- Zn4SO3 (P-43m): DFT (PBEsol) cell volume per atom 13.4 Å³/atom
- cooperite (PtS), -1% (001) biaxial strain: PET-OMat-S (machine-learned potential) cell volume per atom 18.8 Å³/atom [experimental value: unstrained PtS (P42/mmc): volume = 18.36 Å³/atom (diffraction)]
- Li₂CN₂ (I4/mmm, no. 139), pressure: 3 GPa: DFT (PBEsol) cell volume per atom 11.0 Å³/atom [experimental value: Li2CN2 (I4/mmm) at ambient pressure: volume = 11.78 Å³/atom (diffraction)]
- rock-salt SrS, +1.5% (001) biaxial strain: DFT (PBEsol) calculated density 3.646 g/cc, mean nearest-neighbour distance 2.971 Å, min. Sr–1NN distance 2.971 Å, d_max from Sr to its first coordination shell 3.029 Å, (001) out-of-plane strain -0.443 % [experimental value: unstrained SrS (cubic, Fm-3m): density = 3.7 g/cm³ (288 K)]
- tantalum molybdenum nitride (TaMoN₂) (P-6m2, no. 187): DFT (PBEsol) (remark: doubtful) ρab (phonon-limited, 300 K) 38.52 μΩ cm, e-ph resistivity at 300 K (I ∥ c) 26.63 μΩ cm, total EPC strength λ 1.057
- HgZnS2 (P3m1): WC theoretical Eg (direct) 0.356 eV
- intermetallic MgSr (Pm-3m, no. 221): DFT-LDA DOS within ~0.2 eV of EF 0.830 states/eV per atom, mean magnitude of the group velocity on the Fermi surface 4.632 10⁵ m/s
- α-Al: DFT (PBEsol) cell volume per atom 16.2 Å³/atom [experimental value: volume = 16.60 Å³/atom (diffraction)]